Simulation summary

OsCaSrH₆ in F4̄3m by HSE06 → E_form -0.67 eV/atom
Al₂ZnO₄ in P4̄2m by G0W0+BSE → refractive index at 589 nm including excitonic effects 1.738 [experimental value: Al2ZnO4 (gahnite, Fd-3m): refractive index = 1.8 (at 589 nm)]
Nb3Ti2Mo2 in R-3m by HISS → calculated Eg 0.00 eV
RuTi₂ in P3̄m1 by r2SCAN → density of states within about 0.2 eV of the Fermi energy 0.616 states/eV per atom, spin polarization near the Fermi level 6.11 %, Hill shear modulus 75.26 GPa, modulus of elasticity (Hill average) 197.4 GPa, elastic constant C11 271.2 GPa, elastic constant C12 126.5 GPa
Fe₂Mn₂Sc₄Si₃Ge in Pm, ε_biax = +3% in the (010) plane by HSE06 → magnetization M 1.08 Bohr magnetons per atom
WMoNb₂V₄Te₁₆ in Amm2 by r2SCAN+rVV10 → atomic volume 26.2 Å³ per atom
Cu₅Au₆ in Immm by EAM (force field) → lowest ω_opt(Γ) (< 0 if imaginary) 34.32 cm-1
Al2Te3 in I41md by HSE06 → elastic constant C33 31.38 GPa, elastic constant C44 14.23 GPa, polycrystalline Poisson's ratio ν (Hill average) 0.240, polycrystalline longitudinal sound velocity 2.987 km/s, transverse acoustic velocity vT in polycrystalline form 1.747 km/s, elastic Debye temperature θD 174.9 K
TiCaSrO₄ in Cmcm, lattice fixed to that of SrCaGeO₄ by MACE-MPA-0 (machine-learned potential) → compression modulus 165 GPa
AlCo₂Ge in Fm3̄m by BEEF-vdW (remark: without LO-TO splitting) → highest-frequency Γ mode without LO–TO splitting 319 cm-1
Fe₆MnGe₆ in P6/mmm by r2SCAN → calculated Eg 0.00 eV
InS in Pnnm by r2SCAN → atomic volume 24.8 Å³ per atom [experimental value: volume = 23.29 Å³/atom (diffraction)]